Within MEAM (force field), wurtzite AlN (P63mc) (uniaxial [0001] strain of -1%) is found to have a ΔE vs. the undeformed cell of 0.767 meV atom⁻¹ and a uniaxial stress (+ tensile, − compressive) of -2.323 GPa.
Al3NP2 (C222) was studied in PET-OMAD-S+D3(BJ) (machine-learned potential), where its lowest q = 0 optical phonon frequency ν_opt (minus sign if imaginary) equals 118.0 cm⁻¹, its isotropic average of the lattice thermal conductivity tensor at 300 K equals 34.88 W/m·K and its κl,avg (300 K, no isotope scattering) equals 34.89 W/m·K.
monoclinic HfZrPt2S6Se2 (Cm) was studied in PET-OMAD-S+D3(BJ) (machine-learned potential), where its G_VRH equals 35.83 GPa, its Young's modulus (Voigt–Reuss–Hill average) equals 88.71 GPa, its Γ-point frequency of the computational cell's topmost phonon branch equals 333.5 cm⁻¹, its energy of mixing ΔE_mix (reference states: ZrPtS3Se and HfPtS3Se, both in space group P3m1) equals 0.071 meV atom⁻¹ and its polycrystalline Poisson's ratio ν (Hill average) equals 0.238.
Within rSCAN, trigonal InAl5AsSb5 (P3m1) is found to have a hole conductivity effective mass (directional harmonic mean) of 0.184 m₀.
NbRuAs (F-43m) was studied in DFT (PBEsol), where its polycrystalline Poisson's ratio ν (Hill average) equals 0.341, its polycrystalline longitudinal sound velocity equals 5.839 km/s, its speed of sound (shear waves, polycrystal) equals 2.865 km/s and its Debye temperature derived from elastic moduli equals 371.6 K.
Within r2SCAN meta-GGA, stannite Zn2CuInS4 (I-42m) is found to have a formation energy of -0.8 eV/atom.
trigonal SrPbSO6 (P312) was studied in DFT (PBEsol), where its elastic constant C13 equals 48.49 GPa, its elastic constant C33 equals 109.8 GPa, its elastic constant C44 equals 36.83 GPa, its polycrystalline Poisson's ratio ν (Hill average) equals 0.316, its polycrystalline longitudinal sound velocity equals 5.129 km/s and its speed of sound (shear waves, polycrystal) equals 2.660 km/s.
tetragonal LaZr2Ir2 (I4/mmm) was studied in PET-MAD-S 1.6 (machine-learned potential), where its lowest q = 0 optical phonon frequency ν_opt (minus sign if imaginary) equals 58.57 cm⁻¹.
tetragonal Cu4ZrS4 (I-42m) (+1.6% biaxial strain parallel to (110)) was studied in DFT (PBEsol), where its ΔE vs. the undeformed cell equals 4.285 meV atom⁻¹ and its ⟨σ∥⟩ (tension positive) equals 2.349 GPa.
When AgSbS2 (miargyrite, monoclinic, Cc) is measured, the band gap is 1.72 eV (powder, diffuse reflectance spectroscopy). Within v2-sregTM, orthorhombic AgSbS2 (Pnma) is found to have a calculated band gap of 1.4 eV.
Within evGW@r²SCAN, rhombohedral H4GeNCl3 (R3) (at a pressure of 2 GPa) is found to have a calculated band gap of 2.8 eV.
Within PBEsol+DMFT, Co2GaGe (Fm-3m) (+4.5% biaxial strain in the (001) plane, other dimensions held) is found to have a largest long-lived d-shell local moment in the paramagnetic state of 0.405 μ_B, a largest instantaneous d-electron local moment of 1.421 μ_B and an effective mass enhancement of 1.786.